{"compound": "Ba2Ge4Te3Se7", "space_group": "F-43m", "method": "G0W0@r²SCAN (with r²SCAN's spin-orbit coupling added)", "calculated smallest direct gap from G0W0 with spin-orbit coupling [eV]": 2.13, "calculated offset of the smallest direct gap above the band gap in G0W0 with SOC [eV]": 0.00}
{"compound": "Ba2Pd", "space_group": "Fd-3m", "method": "r2SCAN", "heat of formation [eV per atom]": -0.45}
{"compound": "rutile RhO2", "method": "PBEsol", "phonon-limited electrical resistivity at 300 K in the lowest-resistivity direction [μΩ·cm]": 9.63, "ratio of the resistivity along the least conductive direction to that along the most conductive": 1.29, "Ziman resistivity ρe-ph at T = 77 K [μΩ·cm]": 0.51, "relative temperature coefficient of the electron-phonon resistivity, d(ln ρ)/dT, at 300 K [% per K]": 0.533, "Drude scattering time τ at 300 K [fs]": 33.7, "plasma frequency (PBEsol) [eV]": 3.74}
{"compound": "Ba4BiSb3O12", "space_group": "R-3", "method": "r2SCAN", "total magnetic moment per atom [μB per atom]": 0.00}
{"compound": "In2AsP", "space_group": "P2/m", "method": "r²SCAN+rVV10", "density ρ [g/cm^3]": 5.13, "cohesive energy per atom [eV per atom]": 3.25}
{"compound": "SiO2", "space_group": "Cc", "observed": "SiO2 (amorphous): static permittivity 3.9 (298 K)", "method": "r2SCAN", "static dielectric constant κ": 3.8}
{"compound": "In2BiAs2", "space_group": "P-6m2", "method": "r²SCAN+rVV10", "total magnetic moment per atom [μB per atom]": 0.00}
{"compound": "In2Sn3Bi2", "space_group": "Pnnm", "method": "r²SCAN+rVV10", "total magnetic moment per atom [μB per atom]": 0.00}
{"compound": "WRuOs", "space_group": "Cmcm", "system": "non-spin-polarized", "method": "r2SCAN", "heat of formation [eV per atom]": -0.01}
{"compound": "ilmenite TiSnO3", "method": "TASK", "calculated difference between the minimum direct gap and the fundamental gap with the TASK functional [eV]": 0.29}
{"compound": "AgCuIn2S4", "space_group": "P2_1", "method": "r2SCAN", "mean atomic volume [Å³/atom]": 22.8}
{"compound": "TiO", "space_group": "P-6m2", "observed": "TiO (Fm-3m): volume 9.89 Å³/atom (diffraction)", "method": "r²SCAN+U", "mean atomic volume [Å³/atom]": 9.7}
{"compound": "AgCu2Sc3Se6", "space_group": "P31m", "system": "temperature: 900, bands: hse06, carriers: holes, doping: 19", "method": "perturbation theory (r²SCAN)", "AMSET input high-frequency relative permittivity": 9.9}
{"compound": "KNaRuOsO6", "space_group": "R-3", "method": "r²SCAN+rVV10", "maximum local magnetic moment [μ_B]": 0.78, "magnetisation μ0M [T]": 0.00, "energy by which FM order is favored over the best competing order [meV per magnetic atom]": -40}
{"compound": "La2BiO2", "space_group": "Cmce", "system": "(312) slab", "method": "r²SCAN+rVV10", "ionization potential [eV]": 3.16}
{"compound": "V4MoC4", "space_group": "I4/m", "method": "r2SCAN", "mean atomic volume [Å³/atom]": 10.0}